First-principles data

Formula & Space group & System & Theory & Remark & Result & observed \\
\hline
tetragonal AgGaS2 & - & - & MACE-MPA-0+D3(BJ) (machine-learned potential) & - & mean atomic volume 21 Å3/atom & volume 21.15 Å³/atom (diffraction) \\
CaIrO3-type Al2O3 & Cmcm, No. 63 & at 3 GPa & HSE06 & - & mean atomic volume 8 Å3/atom & Al2O3 (R-3c) at ambient pressure: volume 8.50 Å³/atom (diffraction) \\
Pt2GeSi2 & P63/mmc & - & r2SCAN & - & formation energy -0.5 eV/atom & - \\
Sc3Co4Zn & R-3m, No. 166 & - & TPSS & - & near-Fermi-level density of states (DOS, window half-width ≈ 0.2 eV) 0.502 states/eV per atom & - \\
Ag3Pd2Sn & C2, No. 5 & - & r2SCAN & - & mean atomic volume 17 Å3/atom & - \\
C16H8F6O6S2 & P-1, No. 2 & at 1.5 GPa & GW (G₀W₀@PBE) & - & theoretical E_g (direct) 3.667 eV & - \\
C4Cl3CoO4Ge & R3, No. 146 & at 0.5 GPa & r2SCAN+D3(BJ) & without LO-TO splitting & highest phonon wavenumber at q = 0 (without LO–TO splitting) 2173 cm^-1 & - \\
In6GaP4As3 & R3m, No. 160 & - & PET-OMAD-S (machine-learned potential) & - & G_H 29.79 GPa; polycrystalline Young's modulus (Hill) 76.96 GPa; elastic stiffness constant C11 107.6 GPa; elastic stiffness constant C12 41.17 GPa; elastic stiffness constant C13 35.00 GPa; elastic stiffness constant C33 117.0 GPa & - \\
C10H10Br6IN2P & C2/m, No. 12 & - & HSE06+D3(BJ) & doubtful & hole conductivity effective mass (directional harmonic mean) 1.277 m₀ & - \\
WS3 & P21/c, No. 14 & - & PBEsol & - & electron effective mass 0.39 m₀ & - \\
C10H10I4N2Pt & C2/m, No. 12 & - & optB88-vdW & doubtful: it includes the strain energy of another functional's geometry & formation energy -0.1 eV/atom & - \\
UAu2Si2 & P4/nmm, No. 129 & - & PBEsol & not the ground state & near-Fermi-level density of states (DOS, window half-width ≈ 0.2 eV) 1.717 states/eV per atom; spin polarization around the Fermi energy 81.56 %; largest atomic spin magnetic moment 2.313 Bohr magnetons & UAu2Si2 (tetragonal ThCr2Si2 type, I4/mmm): ordered moment 0.9 μB (single crystal, for U, 2 K, single-crystal neutron diffraction with bulk magnetization) \\
NaAuO2 & Cmcm, No. 63 & [010] axis strained uniaxially by +2% & PBEsol & - & strain energy 1.714 meV/atom; uniaxial stress (+ tensile, − compressive) 1.944 GPa & - \\
MnNi3Pt & I4mm & - & HSEsol & not the ground state & theoretical E_gap 0.0 eV & - \\
Ba2Sr2SnS5 & P1, No. 1 & P1 atomic arrangement with 56% mixed pairs & ωB97X & - & theoretical E_gap 6.8 eV & - \\
WCr2PtP & P4/mmm & - & HSE06 & - & near-Fermi-level density of states (DOS, window half-width ≈ 0.4 eV) 0.599 states/eV per atom; spin polarization around the Fermi energy -1.89 %; largest atomic spin magnetic moment 3.280 Bohr magnetons & - \\
GaSF & P3m1 & at 2 GPa & MACE-MPA-0+D3(BJ) (machine-learned potential) & - & mean atomic volume 19 Å3/atom & - \\
MoS3 & Pnma, No. 62 & +2.4% biaxial strain parallel to (001) & r2SCAN+rVV10 & - & unit-cell parameter a 15.28 angstrom; b 4.525 angstrom; cell length c 5.833 angstrom; crystal density 3.164 g/cm3; average nearest-neighbour interatomic distance 2.189 angstrom; smallest first-neighbour distance of sulfur 2.100 angstrom & - \\
ordered Mg0.5Hg0.5PbAs2 & I-4, No. 82 & - & PBEsol & - & bulk modulus B_0 48 GPa & - \\
ScHfNi4Al2 & P-6m2, No. 187 & - & HSE06 & without LO-TO splitting & highest phonon wavenumber at q = 0 (without LO–TO splitting) 353 cm^-1 & - \\
RuBi4Cl2 & I4/m & - & r2SCAN+D3(BJ) & - & theoretical E_g (direct) 0.713 eV & - \\
V2Cr2C3 & C2/m & - & MACE-MPA-0 (machine-learned potential) & - & mean atomic volume 9 Å3/atom & - \\
Ga5AlN3As3 & Cm, No. 8 & - & r2SCAN & doubtful: it includes the strain energy of another functional's geometry & formation energy -0.4 eV/atom & - \\
V3Re5 & P4/mmm, No. 123 & - & r2SCAN & - & refractive index n (λ = 589 nm) 4.271; refractive index n (λ = 193 nm) 1.022 & - \\
W3S2Se2Te2 & P3m1 & -3% biaxial strain in the (0001) plane, other dimensions held & HSE06+D3(BJ) & - & theoretical E_gap 0.3 eV & - \\
SnO & Pca21, No. 29 & [100] axis strained uniaxially by +1.5% & SCAN+rVV10 & - & hole conductivity effective mass (directional harmonic mean) 0.834 m₀; median optical transition energy 4.476 eV; strain energy 0.463 meV/atom; uniaxial stress (+ tensile, − compressive) 0.671 GPa & - \\
Ag3AuO6 & P1, No. 1 & - & TM & - & theoretical E_g (direct) 0.767 eV & - \\
Cu2Cd2SSe3 & Cmmm & - & r2SCAN-L & - & near-Fermi-level density of states (DOS, window half-width ≈ 0.2 eV) 0.503 states/eV per atom & - \\
ordered TaW0.5Mo0.5N2 & P3m1, No. 156 & at 8 GPa & TPSS & - & near-Fermi-level density of states (DOS, window half-width ≈ 0.2 eV) 0.295 states/eV per atom & - \\
Ge2SnS2Te & I4/mmm & - & r2SCAN & - & formation energy 0.0 eV/atom & - \\
SnMgSSe & - & sheet, +1.5% biaxial strain in its plane & PET-OMat-S (machine-learned potential) & - & strain energy 4.586 meV/atom; average in-plane stress σ_2D (+ tensile, − compressive) 1.331 N/m & - \\
BaZrF6 & Fm-3m, No. 225 & -2.25% biaxial (110) strain at constant perpendicular cell length & r2SCAN & - & absorption edge at α = 10 μm⁻¹ 8.216 eV; reflectance at 589 nm 2.716 %; refractive index n (λ = 589 nm) 1.395; imaginary refractive index (589 nm) 0.000; refractive index n (λ = 193 nm) 1.530; imaginary refractive index (193 nm) 0.000 & - \\